With r2SCAN, we obtain for MgCd5Se6 (R3) a unit-cell parameter a of 7.481 angstrom, a unit cell dimension c of 21.13 angstrom, a density of 5.157 g cm⁻³ and a mean nearest-neighbour distance of 2.622 angstrom.
With PBEsol, we obtain for AgLiWO4 (C2) (C2 order) (remark: doubtful: the gap is so narrow that the bands may be inverted) a conduction-band effective mass of 2.62 m_0.
Calculations on PbZrO3 (P21/m) (+1.2% uniaxial strain along [010]) with HSE06 yield a cell volume per atom of 14.0 Å3/atom. In the lab, unstrained PbZrO3 (Pbam) shows a volume of 14.25 Å³/atom (300 K, diffraction).
Calculations on monoclinic ordered Ga0.25Al0.75P0.5As0.5 (C2) with PBEsol+D3(BJ) (remark: doubtful: it includes the strain energy of another functional's geometry) yield an enthalpy of formation of -0.39 eV atom⁻¹.
Calculations on tetragonal Sn2InAg4Sb (I4/mmm) with PET-OMat-S (machine-learned potential) yield a cell volume per atom of 24.7 Å3/atom.
With PBEsol+U, we obtain for hexagonal MnCsBr3 (P6_3/mmc) (remark: not the ground state) a conduction-band effective mass of 1.36 m_0.
Calculations on orthorhombic Pt13Cr3 (Amm2) (lattice parameters set to Cr3Ir13 values) with HISS yield a computed Eg of 0.00 eV.
With HSE06, we obtain for monoclinic CuCa2F8 (C2/m) ((010) in-plane biaxial strain of +1%) a computed Eg of 1.12 eV.
With PBEsol, we obtain for cubic FeNi (Pm-3m) a net magnetization of 1.70 μB per atom. In the lab, Fe0.5Ni0.5 (alloy, Fm-3m) shows a saturation moment per atom of 1.56 μB (single crystal, 300 K, disordered, volume magnetization).
Calculations on monoclinic Pd4CrTi (C2/m) with PBEsol (remark: not the ground state) yield an enthalpy of formation of -0.34 eV atom⁻¹.
With PBEsol, we obtain for CaZn5Se2Te4 (P3m1) a hole eff. mass (directional harmonic avg.) of 0.367 m_0.
With PET-OMat-S (machine-learned potential), we obtain for rhombohedral TiSi4C5 (R3m) (uniaxially strained by +2% along [1-100]) a cell volume per atom of 11.2 Å3/atom.
Calculations on Cu3Pd3In2SnSb (Pm) (+1.5% biaxial strain in the (001) plane) with r2SCAN yield a N(E) within ~0.2 eV of EF of 0.271 states/eV per atom and a mean in-plane stress σ∥ (positive = tensile) of 2.603 GPa.
Calculations on tetragonal ordered In0.25Ga0.5Al0.25As (P-42m) with PET-MAD-S 1.6 (machine-learned potential) yield a single-crystal elastic constant C44 of 46.13 GPa, a Voigt-Reuss-Hill Poisson ratio ν_VRH of 0.260, a Vickers hardness HV from an empirical formula of 5.372 GPa, a polycrystalline P-wave velocity of 4.691 km s⁻¹, a transverse elastic wave velocity in the polycrystal of 2.671 km s⁻¹ and a Debye temperature from elastic constants of 305.6 K.
Calculations on triclinic ordered AgAl0.25Ga0.75Te2 (P1) with PBEsol yield a conduction-band effective mass of 0.07 m_0.
With MACE-MPA-0 (machine-learned potential), we obtain for tetragonal Ru4Pt5Rh (P4/mmm) a G_VRH of 138.9 GPa, a Young's modulus (Voigt–Reuss–Hill average) of 359.4 GPa, a single-crystal elastic constant C11 of 475.4 GPa, a single-crystal elastic constant C12 of 166.3 GPa, a single-crystal elastic constant C13 of 227.7 GPa and a single-crystal elastic constant C33 of 417.9 GPa.